Simulation summary

- SrPd5 (P6/mmm): LDA calculated VBM–CBM gap 0.00 eV
- Ba3N (P6_3/mcm), +1% uniaxial strain parallel to [0001]: r2SCAN+D4 calculated VBM–CBM gap 0.00 eV [measured: unstrained Ba3N (P63/mcm): band gap 0 eV (metallic, no gap)]
- CsPbCl2Br perovskite (P4/mmm), -1% uniaxial strain parallel to [100]: GW (G0W0@PBE) calculated VBM–CBM gap 2.64 eV [measured: unstrained CsPbCl2Br (alloy, Pnma): band gap 2.88 eV]
- příbramite (copper antimony diselenide), (010) biaxial strain, ε = -1.2%: PBEsol0 calculated VBM–CBM gap 1.91 eV [measured: unstrained CuSbSe2 (Pnma): band gap 1.09 eV (approximate value)]
- WMoS2Se2 (P3m1): GW (G0W0@PBE) calculated VBM–CBM gap 1.21 eV [measured: WMoS2Se2 (alloy, P63/mmc): optical gap 1.74 eV (nanostructure, UV-Vis absorbance)]
- Ag2InSn (Cmmm), (010)-plane biaxial strain: +2%, cell clamped out of plane: PBE calculated VBM–CBM gap 0.00 eV
- ScTaSb2Cl2 (P2/m), at 6 GPa: PBE calculated VBM–CBM gap 0.00 eV
- AuCuO4Cl2, sheet: PBEsol calculated VBM–CBM gap 0.94 eV